Compound & Symmetry & Case & Method & Remark & Result & lab value \\
\hline
SrCaSn & P-62m & - & DFT-PBEsol & - & atomic volume 33.9 Å³ per atom & SrCaSn (Pnma): volume = 35.12 Å³/atom (diffraction) \\
Mn2Fe3Co intermetallic & P3m1 & Zn substituting for Co, 1 in every 6 substituted & DFT-PBEsol & - & electronic density of states near the Fermi level (within about 0.4 eV) 1.161 states/eV per atom; spin polarization ratio near the Fermi energy 49.89 %; total magnetic moment per cell 63.94 μB; maximum site-projected spin moment 2.411 μB & - \\
V2Pt2S3Se5 & Cm & P substituting for S (site 2 of 3), 1 in every 6 substituted & r2SCAN+rVV10 & doubtful: it includes the strain energy of another functional's geometry & substitution energy 1.12 eV & - \\
ZrGa2Al3 intermetallic & C2/c & (001) slab, thickness t = 15.6 Å & DFT-r2SCAN & - & electronic density of states near the Fermi level (within about 0.2 eV) 0.265 states/eV per atom & - \\
CrIr2Rh intermetallic & Ama2 & Ru substituting for Rh, 1 in every 8 substituted & DFT-r2SCAN & doubtful & substitution energy 0.04 eV & - \\
scandium zinc silicide Sc4Zn3Si & R-3m & (10-10) slab, thickness t = 6.7 Å & DFT-HSE06 & - & workfunction 3.53 eV & - \\
Mn6Fe3Co2Ni intermetallic & Cm & - & MEAM (force field) & - & transverse sound velocity v_t of the polycrystalline aggregate 2.503 km/s; Debye temperature from elastic wave velocities 368.6 K & - \\
Sb2O3 & P21/c & - & DFT-PBEsol & - & electron effective mass m* 0.86 m_0 & - \\